Computed values

indium telluride In<sub>4</sub>Te<sub>3</sub> (Pnnm, no. 58) by G0W0 with spin-orbit coupling → theoretical VBM–CBM gap 0.6 eV; vs measured: band gap 0.48 eV